Calculated properties

Formula; Space group; System; Functional; Remark; Result; experiment
Pb₂AlTaO₆; Fm-3m, cubic; -3% biaxial strain in the (001) plane, other dimensions held; r²SCAN; -; "E_strain 34.38 meV atom⁻¹; average in-plane stress (tensile positive) -16.00 GPa"; -
LiCaAs; P-6m2; -; SCAN; -; average volume per atom 21 Å^3/atom; -
Cs₂Li₄Br₅Cl; I-42m, tetragonal; at 1 GPa; HSE06; -; "a 5.923 Å; unit-cell parameter c 19.19 Å; mass per unit volume 3.593 g/cm3; average nearest-neighbor distance 2.645 Å; shortest Cs–neighbor distance in the first coordination shell 3.613 Å; d_max from Cs to its first coordination shell 3.656 Å"; -
Sc6NiRu2Ir3; C2/m; +1% uniaxial strain along [010]; CHGNet 0.3.0 (machine-learned potential); -; average volume per atom 17 Å^3/atom; -
Ca₅Se₄Te; I4/m, tetragonal; -3% biaxial strain in the (001) plane, other dimensions held; r2SCAN+D3(BJ)-ATM; -; "lowest zone-centre optic mode frequency (negative when imaginary) 76.01 cm^-1; direction-averaged optical dielectric constant 5.466; long-wavelength refractive index n∞ averaged over polarisation directions 2.338; refractive index difference ne − no -0.019"; -
BaCaAs₂; P-6m2, hexagonal; -; PET-OMat-S+D3(BJ) (machine-learned potential); without LO-TO splitting; highest-frequency Γ mode without LO–TO splitting 208 cm^-1; -
Zr₄CdGa; I422, tetragonal; -1% uniaxial strain along [110]; OFR2; -; N(E) within ~0.2 eV of EF 1.202 states/eV per atom; -
MgHfZrPd; P4mm; -; r²SCAN; -; "a 3.273 Å; unit-cell parameter c 7.436 Å; mass per unit volume 8.347 g/cm3; average nearest-neighbor distance 2.871 Å; average distance from Hf to its 13 nearest neighbors 3.066 Å"; -
AsPTe₃; Cm, monoclinic; -; mBEEF; -; computed electronic band gap 0.3 eV; -
Ga₅N₂As₂Sb; R3m, rhombohedral; -1% biaxial strain in the (0001) plane; SevenNet-0 (machine-learned potential); -; lowest zone-centre optic mode frequency (negative when imaginary) 27.09 cm^-1; -
Cd3SeTe2; P-3m1; -; HSE06; -; N(E) within ~0.2 eV of EF 0.201 states/eV per atom; -
Ba₂GaTaO₆; Fm-3m, cubic; -; PBEsol; -; bulk modulus B0 169 GPa; -
Hf2PSe2; R-3m; -; BEEF-vdW; -; average volume per atom 23 Å^3/atom; -
MgMoIr₂; P4/mmm, tetragonal; -; PBEsol; -; "N(E) within ~0.2 eV of EF 0.591 states/eV per atom; ⟨vF⟩ 5.716 10⁵ m/s; polycrystalline shear modulus in the Voigt-Reuss-Hill approximation 121.8 GPa; polycrystalline Young's modulus (Hill) 306.2 GPa; elastic stiffness c11 435.4 GPa; elastic stiffness c12 84.80 GPa"; -
In₄GaAsBi₄; R3m, rhombohedral; -; r²SCAN; -; ΔEf -0.1 eV/atom; -
ScHfO₂; P6₃/mmc, hexagonal; -; HISS; -; computed electronic band gap 0.0 eV; -
Rb₂ScAgCl₆; Fm-3m, cubic; -; CHGNet 0.3.0 (machine-learned potential); -; lowest zone-centre optic mode frequency (negative when imaginary) -35.77 cm^-1; -
CrSbF6; R-3; -; r²SCAN; -; lowest zone-centre optic mode frequency (negative when imaginary) 114.7 cm^-1; -
Ir₂Cd₃; P-3m1, trigonal; on the lattice of Ir2In3; r²SCAN; -; "average nearest-neighbor distance 2.706 Å; d_avg (Cd site to first-shell neighbours) 2.948 Å"; -
CdGeN₂; R-3m, rhombohedral; -; r²SCAN; -; lowest zone-centre optic mode frequency (negative when imaginary) 84.06 cm^-1; -
RhPt2Zn; Cmmm; -4.5% biaxial strain in the (001) plane; OFR2; doubtful; N(E) within ~0.2 eV of EF 0.766 states/eV per atom; -
RbRhSe₂; R-3m, rhombohedral; -; PBEsol; doubtful; "direction-averaged optical dielectric constant 12.82; long-wavelength refractive index n∞ averaged over polarisation directions 3.580"; -
HfPt2Se5Te; P3m1; -0.8% biaxial strain in the (0001) plane; HISS; -; computed lowest direct bandgap 1.528 eV; -
P; P2/m, monoclinic; +0.5% uniaxial strain along [010]; HSE06+D3(BJ); without LO-TO splitting; highest-frequency Γ mode without LO–TO splitting 493 cm^-1; unstrained P (orthorhombic A17 black phosphorus, Cmce): highest zone-centre phonon = 467 cm⁻¹ (Raman)